Simulation summary

Calculations on ordered Sr<sub>0.5</sub>Ca<sub>0.5</sub>N<sub>2</sub> (C2) with PBEsol (remark: without LO-TO splitting) yield a maximum zone-center phonon frequency (no LO-TO splitting) of 1591 cm^-1.
Calculations on Hf<sub>2</sub>Ge (I4/mcm) (+1% uniaxial strain along [110]) with r²SCAN (remark: without LO-TO splitting) yield a maximum zone-center phonon frequency (no LO-TO splitting) of 250 cm^-1.
Calculations on Ca<sub>2</sub>Ag<sub>2</sub>SeTeF<sub>2</sub> (P4mm) with r²SCAN (remark: without LO-TO splitting) yield a maximum zone-center phonon frequency (no LO-TO splitting) of 294 cm^-1.
Calculations on HfMo<sub>4</sub> (R-3m) with HISS (remark: without LO-TO splitting) yield a maximum zone-center phonon frequency (no LO-TO splitting) of 255 cm^-1.
Calculations on ordered Cs<sub>0.5</sub>Rb<sub>0.5</sub>HS (Pm) (+1.5% biaxial strain in the (100) plane) with r²SCAN (remark: doubtful: the differences between the cells may be largely numerical noise or rounding; without LO-TO splitting) yield a maximum zone-center phonon frequency (no LO-TO splitting) of 2661 cm^-1.
Calculations on Cu2InGaS4 (I-4) (+1.5% uniaxial strain along [110], other dimensions held) with r²SCAN (remark: without LO-TO splitting) yield a maximum zone-center phonon frequency (no LO-TO splitting) of 334 cm^-1.
With HSE06+D3(BJ), we obtain for Hf2SnS2Se4 (P3m1) (+2% uniaxial strain along [11-20]) (remark: without LO-TO splitting) a maximum zone-center phonon frequency (no LO-TO splitting) of 340 cm^-1.
Calculations on ordered Ga<sub>0.75</sub>Al<sub>0.25</sub>P (Cm) with r²SCAN (remark: without LO-TO splitting) yield a maximum zone-center phonon frequency (no LO-TO splitting) of 465 cm^-1.
Calculations on InAl<sub>5</sub>P<sub>6</sub> (R3) with r²SCAN (remark: without LO-TO splitting) yield a maximum zone-center phonon frequency (no LO-TO splitting) of 444 cm^-1.
With PBEsol, we obtain for Sr2Bi2O7 (Imma) (-1.6% uniaxial strain along [001]) (remark: without LO-TO splitting) a maximum zone-center phonon frequency (no LO-TO splitting) of 657 cm^-1.
Experimentally, unstrained GeO2 (P3121) has a highest zone-centre phonon of 960 cm⁻¹ (Raman). Calculations on alpha-quartz GeO<sub>2</sub> (-3% biaxial strain in the (0001) plane) with PBEsol (remark: without LO-TO splitting) yield a maximum zone-center phonon frequency (no LO-TO splitting) of 897 cm^-1.
Calculations on ZrGe2C3 (Imm2) with r²SCAN (remark: without LO-TO splitting) yield a maximum zone-center phonon frequency (no LO-TO splitting) of 717 cm^-1.
In the lab, CdS (F-43m) shows a highest zone-centre phonon of 246 cm⁻¹ (film, 4.1 nm, 100 K, in situ resonant Raman). Calculations on zinc-blende CdS (F-43m) (+1.5% shear strain between [110] and [001]) with r²SCAN (remark: without LO-TO splitting) yield a maximum zone-center phonon frequency (no LO-TO splitting) of 230 cm^-1.
Calculations on TiGaO3 (R-3) with MACE-MPA-0 (machine-learned potential) (remark: without LO-TO splitting) yield a maximum zone-center phonon frequency (no LO-TO splitting) of 591 cm^-1.
With HSE06, we obtain for VRh3Ga2 (P4/mmm) (remark: without LO-TO splitting) a maximum zone-center phonon frequency (no LO-TO splitting) of 307 cm^-1.
Calculations on HfMgAl2 (P4/mmm) with PET-OMat-S (machine-learned potential) (remark: without LO-TO splitting) yield a maximum zone-center phonon frequency (no LO-TO splitting) of 313 cm^-1.
Calculations on Sn<sub>2</sub>HfO<sub>4</sub> (P4<sub>2</sub>/mbc) with CHGNet 0.3.0 (machine-learned potential) (remark: without LO-TO splitting) yield a maximum zone-center phonon frequency (no LO-TO splitting) of 546 cm^-1.
Experiment gives unstrained AlB2 (hexagonal AlB2-type, P6/mmm) a highest zone-centre phonon of 980 cm⁻¹ (Raman scattering). With LDA, we obtain for AlB<sub>2</sub> (P6/mmm) (-1.2% uniaxial strain along [11-20]) (remark: without LO-TO splitting) a maximum zone-center phonon frequency (no LO-TO splitting) of 1034 cm^-1.
With PBEsol, we obtain for BNbO<sub>4</sub> (F-43m) (remark: without LO-TO splitting) a maximum zone-center phonon frequency (no LO-TO splitting) of 1116 cm^-1.
With r²SCAN, we obtain for Cu2AgZn (P4/mmm) (on the lattice of Pd2AgZn) (remark: without LO-TO splitting) a maximum zone-center phonon frequency (no LO-TO splitting) of 164 cm^-1.
Calculations on NbGa (Cmcm) with r²SCAN (remark: without LO-TO splitting) yield a maximum zone-center phonon frequency (no LO-TO splitting) of 299 cm^-1.
With SevenNet-l3i5 (machine-learned potential), we obtain for AuGaSn (F-43m) (remark: without LO-TO splitting) a maximum zone-center phonon frequency (no LO-TO splitting) of 108 cm^-1.
With HSE06, we obtain for Zr<sub>2</sub>Se (P6<sub>3</sub>/mmc) (remark: without LO-TO splitting) a maximum zone-center phonon frequency (no LO-TO splitting) of 252 cm^-1.
Calculations on Rb<sub>2</sub>Cs<sub>2</sub>HgP<sub>2</sub> (R-3m) with PET-MAD-S 1.6+D3(BJ) (machine-learned potential) (remark: without LO-TO splitting) yield a maximum zone-center phonon frequency (no LO-TO splitting) of 330 cm^-1.